Calculated properties

According to PET-OMat-S (machine-learned potential), Pd4Pt2Si3 (Amm2) has a bulk modulus of 183 GPa.
According to DFT-PBEsol, SrHfCu₁₀ (No. 191) has a bulk modulus of 124 GPa.
According to PET-OMat-S (machine-learned potential), TiSiC2 (P3m1) has a bulk modulus of 175 GPa.
According to PBE+D3(BJ), zirconium ditelluride (ZrTe₂) (No. 205) has a bulk modulus of 69 GPa.
According to optB88-vdW, 2H-WSe2 (P63/mmc) has a bulk modulus of 48 GPa. Measurements on it find a bulk modulus of 72 GPa.
According to DFT (LDA), fcc nickel has a bulk modulus of 254 GPa. As measured, it has a bulk modulus of 177 GPa (298 K).
At the DFT-PBEsol level, antiperovskite Sr₃SnO shows a bulk modulus of 49 GPa.
At the PET-MAD-S 1.6 (machine-learned potential) level, cubic lanthanum dihydride shows a bulk modulus of 50 GPa. As measured, it has a bulk modulus of 66.7 GPa (at room temperature, by high-pressure x-ray diffraction).
According to SevenNet-l3i5 (machine-learned potential), IrNi₃GeSi₃ (No. 6) has a bulk modulus of 169 GPa.
At the DFT (LDA) level, B1 germanium carbide shows a bulk modulus of 200 GPa.
At the DFT-PBEsol level, Ge₂SiN₄ (No. 9) shows a bulk modulus of 216 GPa.
According to MACE-MPA-0 (machine-learned potential), TiTaSi₂ (No. 25) has a bulk modulus of 115 GPa.
According to DFT-PBE, In₄SbP₃ (No. 215) has a bulk modulus of 52 GPa.
According to MACE-MPA-0 (machine-learned potential), Fe2Co3Ni3 (Pmc21) has a bulk modulus of 183 GPa.
According to PET-OMat-S (machine-learned potential), PtNiGe (No. 156) has a bulk modulus of 144 GPa.
According to CHGNet 0.3.0 (machine-learned potential), BiRuO3 (R3c) (remark: doubtful: it relaxed to a cell whose proportions differ from the given one's by over 8%) has a bulk modulus of 126 GPa.